DFT results

ScTa3Ag4 (space group I4mm) by HSE12 → calculated band gap 0.00 eV
bismuthinite (Bi2S3) (space group Pnma), -1.6% uniaxial strain along [001] by r²SCAN+D3(BJ) → calculated band gap 1.62 eV [experimental value: unstrained Bi2S3 (orthorhombic, Pnma): band gap = 1.3 eV]
MgCd4Se3S2 (space group C2) by DD-r²SCANH → calculated band gap 2.59 eV
AcAg2BS4 (space group I222) by rSCAN → calculated band gap 1.00 eV
BaIrCoB2 (space group I-4m2) by HSE06 hybrid DFT → calculated band gap 0.00 eV
BaBO3 (space group P1) by mBEEF → calculated band gap 4.52 eV
Rb2MoCl4Br2 (space group I4/mmm), on the lattice of Cs2MoCl4Br2 by HISS → calculated band gap 2.31 eV
Ba4SrAu2S8 (space group I4/mmm) by TASK → calculated band gap 0.53 eV
YLi5F8 (space group I-4m2) by MN12-SX → calculated band gap 9.81 eV
Heusler Co2MnGa by rMS-RPBEl → calculated band gap 0.00 eV [experimental value: band gap = 0 eV (L2_1 full Heusler, metallic, no gap)]
Ti3S2Se3Te (space group P3m1), +3.6% shear strain between [11-20] and [1-100] by HSE06 hybrid DFT → calculated band gap 0.00 eV
Na2Tl3Br5 (space group C2/m) by GGA-PBEsol → calculated band gap 2.41 eV
AlN (space group Fm-3m), +3.6% shear strain between [110] and [001] by AM05 → calculated band gap 3.95 eV [experimental value: unstrained AlN (2H wurtzite, P63mc): band gap = 6.3 eV (direct)]
ZrPdCuSn (space group F-43m) by HSE12s → calculated band gap 0.00 eV
Al2SSe2 (space group Imm2) by HSE06 hybrid DFT → calculated band gap 3.26 eV
Mo3Se2Te4 (space group P3m1) by r²SCAN+rVV10 → calculated band gap 0.38 eV
VAg (space group P4/nmm), lattice fixed to that of TiAg by HSE06 hybrid DFT → calculated band gap 0.00 eV
Sn3GeS4 (space group Pm) by DFT-LDA → calculated band gap 0.71 eV [experimental value: Ge0.25Sn0.75S (Pnma): band gap = 1.27 eV (nanostructure, diffuse reflectance)]
rock-salt BaO (space group Fm-3m), -2.4% biaxial strain in the (001) plane by r2SCAN meta-GGA → calculated band gap 2.14 eV [experimental value: unstrained BaO (rocksalt, Fm-3m): band gap = 4.0 eV]
MgTiPtCu (space group F-43m) by DFT-LDA → calculated band gap 0.00 eV
Sr2Ag (space group Pnnm), at p = 4 GPa by GGA-PBEsol → calculated band gap 0.00 eV
Ag2SrGeCl6 (space group R3) by B3PW91 → calculated band gap 4.73 eV
TiZr2MoN4 (space group P3m1), lattice fixed to that of TiNb2MoN4 by HSE06 hybrid DFT → calculated band gap 0.00 eV
K4H2ClBr (space group P2/m) by GW (G₀W₀@r²SCAN) → calculated band gap 6.37 eV